{"compound": "Mg2H3(BH4)", "space_group": "C2", "method": "DFT (r2SCAN)", "formation enthalpy [eV/atom]": -0.21}
{"compound": "valentinite (diantimony trioxide)", "experiment": "band gap 3.32 eV (powder, UV-Vis diffuse reflectance)", "method": "hybrid DFT (HSE06)", "calculated minimum direct band gap [eV]": 3.19}
{"compound": "Hg2AgO2F", "space_group": "C2/m, no. 12", "method": "r2SCAN+rVV10", "magnetic moment per atom [μB/atom]": 0.00}
{"compound": "Cu9K2S8", "space_group": "Immm, no. 71", "method": "DFT (r2SCAN)", "calculated electronic band gap [eV]": 0.00}
{"compound": "Cr2CH2", "space_group": "P-3m1, no. 164", "method": "r2SCAN+rVV10", "ρ_calc [g/cc]": 5.31, "crystal binding energy relative to isolated atoms [eV/atom]": 4.03, "DOS at the Fermi level [per eV per atom]": 0.372}
{"compound": "MoTiAs2", "space_group": "Pmc21, no. 26", "method": "DFT (r2SCAN)", "magnetic moment per atom [μB/atom]": 0.00}
{"compound": "ZrAlO2N", "space_group": "R3m, no. 160", "method": "DFT (r2SCAN)", "formation enthalpy [eV/atom]": -2.69}
{"compound": "Lu3LaS6", "space_group": "P21/m, no. 11", "method": "hybrid DFT (HSE06)", "calculated minimum direct band gap [eV]": 1.78}